{"compound": "GaBAsSb", "space_group": "R3m", "system": "+0.8% biaxial strain in the (0001) plane", "method": "HSE06@PBE", "calculated E_gap [eV]": 1.29}
{"compound": "cubic BAs", "space_group": "F-43m", "system": "+1.2% biaxial strain in the (111) plane", "method": "PBE+D2", "calculated E_gap [eV]": 1.15, "measured": "unstrained BAs (zincblende, F-43m): band gap 1.82 eV"}
{"compound": "YScAl2N4", "space_group": "P4mm", "method": "mBJ", "calculated E_gap [eV]": 1.11}
{"compound": "zinc-blende BP", "space_group": "F-43m", "system": "-1.5% biaxial strain in the (111) plane", "method": "GW (G0W0@PBEsol)", "calculated E_gap [eV]": 1.77, "measured": "unstrained BP (F-43m): band gap 2.1 eV"}
{"compound": "tetragonal Cs2SnBr5Cl", "space_group": "#107", "method": "HSEsol", "calculated E_gap [eV]": 2.53}
{"compound": "trigonal TiAgIn2", "space_group": "#156", "method": "DFT-PBE", "calculated E_gap [eV]": 0.00}
{"compound": "orthorhombic Sn3SiO8", "space_group": "#71", "method": "HSE06@PBE", "calculated E_gap [eV]": 3.27}
{"compound": "tetragonal Ti2HfC3", "space_group": "#139", "system": "using the Ti2VC3 cell parameters", "method": "DFT-r2SCAN", "calculated E_gap [eV]": 0.00}
{"compound": "AlSb", "space_group": "F-43m", "system": "+1.5% biaxial strain in the (001) plane", "method": "GW (G0W0@PBE)", "calculated E_gap [eV]": 1.45, "measured": "unstrained AlSb (zincblende, F-43m): band gap 1.63 eV"}
{"compound": "cubic MoW3", "space_group": "#225", "method": "LAK", "calculated E_gap [eV]": 0.00}
{"compound": "tetragonal Bi2O2Se", "space_group": "#139", "system": "+2.25% (001) biaxial strain", "method": "DFT-r2SCAN", "calculated E_gap [eV]": 0.59}
{"compound": "AuCu3-type YIn3", "system": "at 2 GPa", "method": "DFT-PBEsol", "calculated E_gap [eV]": 0.00, "measured": "YIn3 (L1_2, Pm-3m) at ambient pressure: band gap 0 eV (a metal, no gap)"}
{"compound": "rhombohedral TlBiSe2", "space_group": "#166", "method": "DFT-r2SCAN", "calculated E_gap [eV]": 0.46}
{"compound": "cubic Mg3PbSe4", "space_group": "#215", "method": "GW (G0W0@PBE)", "calculated E_gap [eV]": 2.38}
{"compound": "CuAu-ordered GaAlN2", "system": "+0.8% (001) biaxial strain", "method": "DFT-PBEsol", "calculated E_gap [eV]": 2.77}
{"compound": "zinc-blende AlAs", "method": "GW (G0W0@PBE)", "calculated E_gap [eV]": 2.02, "measured": "band gap 2.2 eV (0 K)"}